Simulation summary

formula; space group; case; lab value; method; remark; result
TiTa4NbC6; P3m1, #156; -; -; PET-OMat-S (machine-learned potential); -; second-order elastic constant C44 205.7 GPa
AgInAsCl; P3m1, #156; +2% biaxial strain in (0001), no Poisson relaxation; -; PET-MAD-S 1.6 (machine-learned potential); without LO-TO splitting; ω_max(Γ) 225 1/cm
Ge2SnTiO6; R3m, #160; -; -; PBE; -; ΔE_f -1.8 eV per atom
TiAgAl2; Fm-3m, #225; -; -; PET-OMat-S (machine-learned potential); -; mean atomic volume 16 Å^3/atom
ScN; P63mc, #186; using the InN cell parameters; ScN (Fm-3m): highest zone-centre phonon = 340.7 cm⁻¹ (film, spectroscopic ellipsometry); PBE; without LO-TO splitting; ω_max(Γ) 505 1/cm
Fe3Co2Pd7; P-4m2, #115; -; -; PBEsol; -; "density 10.74 g/cm^3; average nearest-neighbor distance ⟨d_NN⟩ 2.627 angstrom; cell length a 3.764 angstrom; unit-cell edge length c 11.25 angstrom; mean distance d_avg of the 12 nearest atoms from the Pd site 2.664 angstrom"
BiSb; P63/mmc, #194; -; -; MS2; -; "electronic DOS in a window of about ±0.2 eV centered on the Fermi energy 0.454 states/eV per atom; ⟨v_F⟩ 7.604 10⁵ m/s; energy difference ΔE with respect to the P2/m phase 63.50 meV atom⁻¹"
AlB2-type YSi2; -; biaxially strained by +2% in the (0001) plane; -; PBEsol; -; lowest optical phonon frequency at Γ (imaginary shown as negative) 152.1 1/cm